Compound  Space group  Functional  Remark  Result  experiment
C13H8N2OTe  C2  r²SCAN+rVV10  -  electron effective mass along [010] 1.6 m0; me* along a 2.4 m0  -
double perovskite Ba2ScTaO6  -  DFT (r2SCAN)  -  Ba 5p orbital occupancy per atom 5.9; occupied Ba 5p band center relative to the valence band maximum -10.38 eV; Sc 3d orbital occupancy per atom 1.2; occupied Sc 3d band center relative to the valence band maximum -2.46 eV; Ta 5d orbital occupancy per atom 2.4; occupied Ta 5d band center relative to the valence band maximum -3.26 eV  -
YGaAl  C2/m  DFT (r2SCAN)  -  stiffness matrix element C44 76.7 GPa; stiffness matrix element C55 44.8 GPa; stiffness matrix element C66 65.1 GPa; stiffness matrix element C15 -3.7 GPa; stiffness matrix element C25 9.2 GPa; stiffness matrix element C35 -7.0 GPa  -
Ca2BiSbO6  P21/m  DFT (r2SCAN)  -  energy separation between the two highest valence bands 0.75 eV  -
MoNi4Cu2  Cmmm  DFT (r2SCAN)  -  average Mo Bader charge 0.61 e; average Ni Bader charge -0.15 e; average Cu Bader charge 0.00 e  -
RbNaCN2  P2/c  r²SCAN with spin–orbit coupling  -  hole-band spin splitting 0.00 meV; valence-band spin-splitting constant 0.00 eV Å; conduction-band spin splitting 0.00 meV; SOC-induced spin-splitting parameter α (conduction band) 0.00 eV Å  -
Rb2BaP4O12  I-4  DFT (r2SCAN)  -  conduction-band effective mass 0.53 m0  -
LaNiB4  I4/mmm  DFT (r2SCAN)  -  E_form -0.56 eV/atom  -
AgAu4Sn  C2/m  DFT (r2SCAN)  -  ⟨ε2^inter⟩ (800–2500 nm) 48  -
C11H11N5O5  P-1  r²SCAN+rVV10  -  C 2p orbital occupancy per atom 2.5; occupied C 2p band center relative to the valence band maximum -5.71 eV; H 1s orbital occupancy per atom 0.6; occupied H 1s band center relative to the valence band maximum -7.20 eV; O 2p orbital occupancy per atom 4.5; occupied O 2p band center relative to the valence band maximum -4.37 eV  -
C12H8Ag2FeN8  C2/c  hybrid DFT (HSE06)  -  calculated band gap Eg 3.10 eV  -
Ca5Co2Sc2O12  C2  r²SCAN+U  -  maximum local spin magnetic moment μ_spin within a sphere 1.02 Bohr magnetons; average spin splitting in the highest 1 eV of occupied states 0.021 eV; average spin splitting in the lowest 1 eV of unoccupied states 0.045 eV; energy of the lowest competing magnetic order relative to the lowest altermagnetic order -0.2 meV per magnetic atom  -
La2RhSe  Cmcm  r²SCAN+rVV10  -  La 5d orbital occupancy per atom 2.0; band center ε_5d − EF of occupied La states -2.79 eV; La 4f orbital occupancy per atom 0.2; band center ε_4f − EF of occupied La states -2.26 eV; Rh 4d orbital occupancy per atom 8.3; band center ε_4d − EF of occupied Rh states -2.42 eV  -
SrCa2Al2Ge2  Immm  DFT (r2SCAN)  -  N_4d(EF) of Sr in states/(eV·Sr atom) 0.45; N_3d(EF) of Ca in states/(eV·Ca atom) 0.22; N_3p(EF) of Al in states/(eV·Al atom) 0.20; N_4s(EF) of Ge in states/(eV·Ge atom) 0.001; N_4p(EF) of Ge in states/(eV·Ge atom) 0.15  -
Ba3RhZn  Pmmn  r²SCAN+rVV10  -  cell volume per atom 37.4 Å^3/atom  -
Ca8Zn2In  Imm2  DFT (r2SCAN)  -  Zn 3d orbital occupancy per atom 10; band center ε_3d − EF of occupied Zn states -6.91 eV; In 5s orbital occupancy per atom 1.7; band center ε_5s − EF of occupied In states -5.20 eV; In 5p orbital occupancy per atom 4.0; band center ε_5p − EF of occupied In states -1.18 eV  -
ScW  P4/nmm  DFT (r2SCAN)  -  density of states at the Fermi level with spin-orbit coupling 0.74 per eV per atom; cohesive energy Ec including the spin-orbit interaction 5.65 eV/atom  -
Ta4Fe2N  Fd-3m  DFT (r2SCAN)  metallic, and in good metals electrons carry most of the heat  bulk/shear modulus ratio 1.80; longitudinal sound velocity 5.40 km s⁻¹; transverse speed of sound 3.05 km s⁻¹; average sound velocity 3.39 km s⁻¹; ΘD 419 K; amorphous limit of the lattice thermal conductivity 1.1 W/(m·K)  -
NaGaSiO4  P63  r²SCAN shifted to the HSE06 gap  -  index of refraction at 589 nm for light polarized perpendicular to the c-axis 1.60; index of refraction for c-polarized light (589 nm) 1.58  -
C12H24INaO6  R-3  r²SCAN+rVV10  -  cell volume per atom 9.1 Å^3/atom  volume = 9.59 Å³/atom (293 K, diffraction)
C5H3ClN6Pd  C2/c  r²SCAN+rVV10  -  H 1s orbital occupancy per atom 0.7; occupied H 1s band center relative to the valence band maximum -5.90 eV; Cl 3p orbital occupancy per atom 5.5; occupied Cl 3p band center relative to the valence band maximum -1.42 eV  -
CuFeF5  P-1  r²SCAN+U  -  stiffness matrix element C11 183 GPa; stiffness matrix element C12 14.8 GPa; stiffness matrix element C13 25.3 GPa; stiffness matrix element C22 45.2 GPa; stiffness matrix element C23 34.4 GPa; stiffness matrix element C33 100 GPa  -
Nd6TcO12  R-3  hybrid DFT (HSE06)  4f levels left out  calculated band gap Eg 1.63 eV  -
Y3FeSe  P21/m  DFT (r2SCAN)  -  avg. spin mag. moment per Fe integration sphere 2.53 Bohr magnetons  -